Crystal  Symmetry  Case  Method  Remark  Result  experiment
layered Cs3Sb2I9  -  -  DFT-HSE06  -  formation energy -1.0 eV atom⁻¹  -
KGaSnSe4  I222, No. 23  -  vdW-DF3-opt2  -  formation energy -0.7 eV atom⁻¹  -
Bi7O5F11  C2, No. 5  -  MS2  -  volume per atom 15 A^3/atom  volume 14.85 Å³/atom (293 K, diffraction)
chalcopyrite AgGaSe2  -  -  DFT-r2SCAN  -  compression modulus 58 GPa  bulk modulus 65 GPa (chalcopyrite)
Rh2TiSn  I4/mmm  -  OFR2  -  unit cell dimension a 4.097 Å; lattice constant c 7.305 Å  -
Ba5Ta4O15  P-3m1, No. 164  -  DFT-r2SCAN  -  volume per atom 14 A^3/atom  volume 14.29 Å³/atom (298 K, diffraction)
Cr  Im-3m, No. 229  -  r²SCAN+D4  -  spin magnetic moment μS on the chromium atom 2.46 μ_B  ordered moment 0.6 μB (bcc, for Cr, antiferromagnetic)
UO  Fm-3m, No. 225  -  DFT-PBEsol  -  volume per atom 14 A^3/atom  volume 14.89 Å³/atom (diffraction)
LiGdF4  I41/a, No. 88  -  PBE+D3  -  rigidity modulus μ of the isotropic aggregate 30.6 GPa; effective isotropic Young modulus Y 81.4 GPa; Poisson coefficient ν in the isotropic approximation 0.330; elastic stiffness constant C11 113 GPa; elastic stiffness constant C12 53.7 GPa; elastic stiffness constant C13 60.4 GPa  -
Mo  Im-3m, No. 229  -  HSEsol  -  volume per atom 15 A^3/atom  volume 15.58 Å³/atom (diffraction)
chalcopyrite CuAlSe2  -  -  optB88-vdW  -  theoretical lowest direct bandgap 0.87 eV  band gap 2.7 eV
ZnSnSb2  I-42d, No. 122  on the r2SCAN+rVV10 structure  r²SCAN+rVV10 with independent particles and G0W0's gap  -  electronic part of the relative permittivity (εel) 16.2  -
perovskite NdScO3  -  -  r²SCAN0  4f levels left out  theoretical E_gap 7.3 eV  NdScO3 (Pnma): optical gap 5.52 eV (extrapolated as a direct edge, at an unstated temperature, by spectroscopic ellipsometry, on a film)
CsSbSe2  P21/c  -  DFT-PBE  -  formation energy -0.7 eV atom⁻¹  -
LaAu  Pnma, No. 62  -  B3LYP  -  unit cell dimension a 7.811 Å; lattice constant b 5.049 Å; lattice constant c 5.924 Å  a = 7.605 Å (single crystal, 295 K, single-crystal X-ray diffraction, on the paper's own axes)
LuCo3  R-3m  -  RPBE  -  net spin moment 0.9 Bohr magnetons per atom  -